Calculated properties

[PBEsol] AlB2-type MgB2 in P6/mmm, -1.5% uniaxial strain along [11-20]: calculated bandgap energy = 0.00 eV [experiment: unstrained MgB2 (P6/mmm): band gap 0 eV (a metal, no gap)]
[PBEsol] GaAlN2 in P3m1, -1.2% isotropic strain within the (0001) plane: calculated bandgap energy = 2.86 eV
[r²SCAN] NaTaN2 in R-3m: calculated bandgap energy = 1.59 eV
[PBE] Li4I3Cl in Pm-3m: calculated bandgap energy = 4.32 eV
[HSE06@PBE] zincblende CdTe in F-43m: calculated bandgap energy = 1.43 eV [experiment: band gap 1.5 eV (sphalerite, at Γ)]
[PBE0@PBE] wurtzite BP in P6_3mc: calculated bandgap energy = 2.29 eV [experiment: BP (zinc blende, F-43m): band gap 2.0 eV]
[PBE0@PBE] Cd2ZnTe3 in I-4m2: calculated bandgap energy = 2.32 eV
[PBE0] ScAl3N4 in P3m1: calculated bandgap energy = 5.08 eV
[HSE06] delafossite CuRhO2: calculated bandgap energy = 2.25 eV [experiment: optical gap 1.9 eV (roughly, at an unstated temperature, by diffuse reflectance, on a powder)]
[WC] rutile SnO2 in P42/mnm, started as Pnnm: calculated bandgap energy = 0.87 eV [experiment: band gap 3.54 eV]
[rev-vdW-DF2] BN in Fmm2, at 4 GPa: calculated bandgap energy = 2.91 eV [experiment: BN (phase not stated) at ambient pressure: band gap 6.0 eV]
[LDA] zincblende GaP: calculated bandgap energy = 1.46 eV [experiment: band gap 2.27 eV (zincblende, 300 K, indirect)]
[AM05] Ni3CdN in Pm-3m, +1% isotropic strain within the (001) plane: calculated bandgap energy = 0.00 eV
[GW (G0W0@PBE)] cubic BAs in F-43m, +1.6% biaxial strain in the (111) plane: calculated bandgap energy = 1.69 eV [experiment: unstrained BAs (zincblende, F-43m): band gap 1.82 eV]
[r²SCAN] HT-LiCoO2: calculated bandgap energy = 1.87 eV
[PBEsol] InGaN2 in P3m1, -2% isotropic strain within the (0001) plane: calculated bandgap energy = 0.28 eV [experiment: In0.5Ga0.5N (alloy, wurtzite, P63mc): band gap 1.75 eV (film, 295 K, optical absorption)]
[r²SCAN] AlBNP in P3m1: calculated bandgap energy = 1.53 eV
[WC] periclase (MgO), -3.6% isotropic strain within the (111) plane: calculated bandgap energy = 5.03 eV [experiment: unstrained MgO (rock-salt, Fm-3m): band gap 7.8 eV (approximate)]
[r²SCAN] Li6BiSb in P4/mmm, 1/1 superlattice: calculated bandgap energy = 0.81 eV
[PBE0@PBE] CdZn2S3 in I-4m2: calculated bandgap energy = 3.48 eV
[revPBE] Rb4ICl3 in Pm-3m: calculated bandgap energy = 4.76 eV
[LAK] GaAlSb2 in R-3m: calculated bandgap energy = 0.00 eV
[PBE0] hexagonal Li3P, -1% isotropic strain within the (0001) plane: calculated bandgap energy = 1.89 eV
[rev-vdW-DF2] D019 Ti3Sn in P6_3/mmc: calculated bandgap energy = 0.00 eV